Benchmark for C6H7ClO4S (P212121)

Volume
- lab: 10.61 Å³/atom (100 K, diffraction)
- calculated, r2SCAN+rVV10: 10.14 Å³/atom